HSE06@PBE predicts that a neutral tungsten-on-molybdenum antisite defect (W$_{Mo}$) in ordered W$_{0.5}$Mo$_{0.5}$Se$_{2}$ [P$\bar{6}$m2, #187] (24-atom cell) has a calculated widest gap near the Fermi level of 1.263 eV and a calculated gap between filled and empty levels of 1.263 eV. In experiments on W0.5Mo0.5Se2 (monolayer, P63/mmc), the optical gap is 1.57 eV (monolayer, 300 K, photoluminescence).
rev-vdW-DF2+U gives a tin dopant on a vanadium site (Sn$_{V}$) in cubic perovskite VRbF$_{3}$ (1 in 8) a net spin moment of the cell of 3 μB and a largest spin moment on one atom of 2.735 μB.
DFT (PBEsol) gives the (010) face of palladium nickel silicide PdNiSi$_{2}$ [Pmc2$_{1}$, #26] (11.7 Å film) a density of states within about 0.2 eV of the Fermi level of 0.474 states/eV per atom.
revPBE predicts that the (001) face of GaAl$_{2}$ intermetallic [Immm, #71] (17.4 Å film) has a density of states within about 0.2 eV of the Fermi level of 0.465 states/eV per atom.
DFT (PBE) predicts that a palladium dopant on a nickel site (Pd$_{Ni}$) (next to 3 As and 3 Se) in Ni$_{4}$As$_{3}$Se$_{5}$ [R3, #146] (1 in 8) has a density of states within about 0.4 eV of the Fermi level of 0.533 states/eV per atom.
r²SCAN+D3(BJ) gives a neutral tellurium-site vacancy (V$_{Te}$) (next to 2 Bi and 1 Sb) in a sheet of BiSbSeTe$_{2}$ (20-atom cell, from the pure elements) (remark: doubtful: it includes the strain energy of another functional's geometry) a formation energy of 1.50 eV.
DFT (PBE) gives PbBaSSe [R3m, #160] a lattice constant a of 4.493 Å, a lattice constant c of 21.87 Å, a density of 5.936 g/cm³, a mean distance to the nearest neighbour of 3.126 Å and a shortest distance between two atoms of 3.117 Å.
HSE06@PBE predicts that a two-dimensional structure of 3R-molybdenum(IV) sulfide [R3m, #160] (3 layers) (remark: doubtful: the step to a band edge, which was taken from another method's bands, may not hold here) has an ionization potential of 5.34 eV. Measurements on MoS2 (2H monolayer, P63/mmc) find an ionisation energy of 6.02 eV (monolayer, UPS).
DFT (PBEsol) predicts that the (110) surface of Ac [Fm-3m] (7.8 Å film) has a surface energy of 0.79 J/m².
DFT (PBE) gives bcc niobium metal a density of states within about 0.4 eV of the Fermi level of 1.377 states/eV per atom.
DFT (PBEsol) predicts that the (001) face of YP (yttrium monophosphide) [Fm$\bar{3}$m, #225] (5.6 Å film) has a mean distance to the nearest neighbour of 2.755 Å, a distance between the film's outermost nuclei of 2.905 Å and a shortest distance between two atoms of 2.755 Å.
DFT-LDA predicts that the (11$\bar{2}$0) face of Ge$_{2}$SiC [R3m, #160] (8.8 Å film) has a calculated band gap of 0.00 eV.